Within SevenNet-l3i5 (machine-learned potential), Cr1 Sb2 Zr1 in P-3m1 (remark: not the ground state) is found to have a V/N of 22.7 A^3/atom. Within PBEsol, Ba1 O6 Sr1 Zr2 in Imm2 (-3% biaxial strain in the (010) plane) is found to have a V/N of 13.6 A^3/atom. cubic SrMnO3 was studied in r2SCAN+rVV10, where its V/N equals 10.9 A^3/atom. Experimentally, SrMnO3 (P63/mmc) has a volume of 11.64 Å³/atom (diffraction). Within MACE-MPA-0 (machine-learned potential), Ru2 Si2 Sr1 Zr1 in P4mm is found to have a V/N of 20.4 A^3/atom. Within PBEsol, Ge1 Ni1 Pd1 Si1 in Pm (-2% uniaxial strain along [100]) is found to have a V/N of 13.8 A^3/atom. Within AM05, Li7 O6 Ta1 in R3 is found to have a V/N of 9.3 A^3/atom. InLiH2F2 in R3m (at 8 GPa) was studied in AM05, where its V/N equals 9.9 A^3/atom. Nb2 O8 V1 W1 in Pm was studied in PET-OMat-S (machine-learned potential) (remark: doubtful: it relaxed to a cell whose proportions differ from the given one's by over 8%), where its V/N equals 12.0 A^3/atom. Within MACE-MPA-0 (machine-learned potential), Ti2WMoSi4 in Pmm2 (+3% biaxial strain in the (001) plane) (remark: doubtful: it relaxed to a cell whose proportions differ from the given one's by over 8%) is found to have a V/N of 14.6 A^3/atom. InB3N3P in Pmm2 was studied in PBE+D3(BJ), where its V/N equals 12.3 A^3/atom. Within rev-vdW-DF2, In2 Se1 Te1 in P4/mmm (at 3 GPa) is found to have a V/N of 24.9 A^3/atom. Within PBE+D3(BJ), Mo3 S5 Se3 W1 in P3m1 (+1.6% biaxial strain in the (0001) plane) is found to have a V/N of 18.6 A^3/atom. stannite-type Ag2ZnSnS4 was studied in PET-MAD-S 1.6 (machine-learned potential), where its V/N equals 22.9 A^3/atom. N5 V4 Zr1 in Immm (+1.2% uniaxial strain along [100]) was studied in MACE-MPA-0 (machine-learned potential), where its V/N equals 9.5 A^3/atom. Within rVV10, Cd1 O2 Sn1 in P4/nmm (at 0.5 GPa) is found to have a V/N of 16.8 A^3/atom. Within PBEsol, Nb1 O8 Ta1 Y2 in C2 (+0.75% uniaxial strain along [001]) is found to have a V/N of 12.1 A^3/atom. Cr1 O8 Rb1 Se2 in P-3m1 was studied in PBE+U, where its V/N equals 17.8 A^3/atom. Li2 Pd1 in P6/mmm was studied in r2SCAN, where its V/N equals 13.9 A^3/atom. Measurements on it find a volume of 14.09 Å³/atom (diffraction). chalcopyrite CuInSe2 in I-42d (at 1 GPa) was studied in LDA, where its V/N equals 23.3 A^3/atom. In the lab, CuInSe2 (I-42d) at ambient pressure shows a volume of 24.30 Å³/atom (293 K, diffraction). orthorhombic NaTaO3 in Pnma (+1% uniaxial strain along [001]) was studied in PBE, where its V/N equals 12.2 A^3/atom. As measured, unstrained NaTaO3 (Pnma) has a volume of 12.54 Å³/atom (diffraction). Cl5 Li2 Lu1 in I4/m (-2.25% uniaxial strain along [110]) was studied in LDA, where its V/N equals 21.1 A^3/atom. Within PET-MAD-S 1.6 (machine-learned potential), Hf2 N4 Nb1 Ta1 in P-6m2 (P-6m2 order with 40% unlike pairs) is found to have a V/N of 11.0 A^3/atom. ZrTiO4 in P-4m2 (at 10 GPa) was studied in PET-OMAD-S+D3(BJ) (machine-learned potential), where its V/N equals 9.7 A^3/atom. ZrGa2-type TiAl2 (-1.5% biaxial strain in the (001) plane) was studied in PBE, where its V/N equals 15.7 A^3/atom. In the lab, unstrained TiAl2 (Cmmm) shows a volume of 16.09 Å³/atom (diffraction). wurtzite GaAs in P63mc was studied in GFN1-xTB (tight binding), where its V/N equals 24.1 A^3/atom. In the lab, GaAs (F-43m) shows a volume of 22.59 Å³/atom (diffraction). C1 Hf4 N1 S2 in P-31m was studied in MACE-MPA-0 (machine-learned potential), where its V/N equals 14.7 A^3/atom. Within SCAN, TiPd austenite is found to have a V/N of 15.6 A^3/atom. Experiment gives it a volume of 16.08 Å³/atom (diffraction). Within PBE+U, K1 Na2 Ni1 O3 in Cmcm is found to have a V/N of 14.9 A^3/atom. Ge2 Th1 in I41/amd (-2.25% biaxial strain in the (001) plane) was studied in SevenNet-0 (machine-learned potential), where its V/N equals 22.7 A^3/atom. Within MACE-MPA-0 (machine-learned potential), Fe1 Ni2 Pt1 in Fm-3m is found to have a V/N of 12.7 A^3/atom. Within MACE-MPA-0 (machine-learned potential), S2 V1 in Pa-3 is found to have a V/N of 16.1 A^3/atom. alpha-cristobalite SiO2 (at 1.5 GPa) was studied in PET-OMat-S (machine-learned potential), where its V/N equals 14.1 A^3/atom. In experiments on SiO2 (P41212) at ambient pressure, the volume is 14.40 Å³/atom (338 K, diffraction).